Task: estimate the r²SCAN+rVV10 result for ε-FeO(OH) (Pmn21).
Answer: bulk modulus 145 GPa
Experimentally, it has a bulk modulus of 142.8 GPa (powder, energy-dispersive XRD in a multi-anvil press).

Q: What does r²SCAN+rVV10 give for Cr5 O9 Sr4 (Cmmm, #65)?
A: The density is 5.21 g/cm³ and the cohesive energy is 5.40 eV/atom.

Q: What does DFT-PBE give for S4 Ta1 Tl3 (I-43m, #217)?
A: The density is 6.35 g/cm³ and the cohesive energy is 4.00 eV/atom.

Task: estimate the DFT-r2SCAN result for Ge1 Ni2 P1 Ra1 (P4/nmm, #129).
Answer: volume 20 Å³/atom

Task: estimate the r²SCAN+U+rVV10 result for RbCoO2 (I-42d).
Answer: density 4.66 g/cm³ and energy above competing phases -15 meV/atom
Measurements on RbCoO2 (orthorhombic, Pbca) find a density of 4.46 g/cm³ (powder, directly measured, not X-ray density).

Q: What does DFT-PBE give for Al1 B6 Si1 (Cmmm, #65)?
A: The magnetic moment is 0.0 μB/atom.

Task: estimate the PBE+U result for Ba3CaMn3O9 (P-6m2).
Answer: volume 14 Å³/atom

Task: estimate the diffusion Monte Carlo on cohesion (with LDA's fixed nodes) result for magnesite (magnesium carbonate).
Answer: cohesive energy by diffusion Monte Carlo 5.68 eV per atom
When MgCO3 (R-3c) is measured, the cohesive energy is 2725 kJ/mol (standard enthalpy of atomization).

Q: What does DFT-r2SCAN give for Cd1 H4 Na2 (Ama2, #40) (element: H)?
A: The mean binding energy of the H is 0.21 eV per atom, the swelling with the H, against the emptied crystal is 15.7 %, the energy above rivals with all the H removed is 51 meV per atom, the size of the swelling with its H is 15.7 % and the mean binding energy of H is 0.21 eV.

Task: estimate the r²SCAN+rVV10 fit to orders, mean field result for K2 Ni1 O6 Os1 (Fm-3m, #225) (transition: Néel).
Answer: mean-field Néel temperature by the fit to orders 165 K

Q: What does DFT-r2SCAN give for Ge1 Ir1 U1 (P-62m, #189)?
A: The density is 14.58 g/cm³, the energy above competing phases is 34 meV/atom, the cohesive energy is 6.21 eV/atom and the states at Fermi level is 0.87 per eV per atom.

Q: What does DFT-r2SCAN give for Al1 Ba2 O6 Sb1 (Fm-3m, #225)?
A: The density is 6.81 g/cm³ and the cohesive energy is 5.43 eV/atom.

Q: What does HSE06+D3 give for S1 Se3 Sn4 (Pm, #6)?
A: The calculated least direct gap is 1.08 eV, the density is 6.18 g/cm³ and the energy above competing phases is 4 meV/atom.
In experiments on S1 Se3 Sn4 (alloy, Pnma), the band gap is 0.99 eV (77 K).

Task: estimate the r²SCAN+rVV10 result for Sn2Mo3O8 (R3m).
Answer: energy above competing phases 29 meV/atom

Task: estimate the r²SCAN+U+rVV10 result for Cl5 V1 W1 (C2/m, #12).
Answer: volume 23 Å³/atom

Q: What does r²SCAN+rVV10 give for NaNO2 (Imm2)?
A: The magnetic moment is 0.0 μB/atom.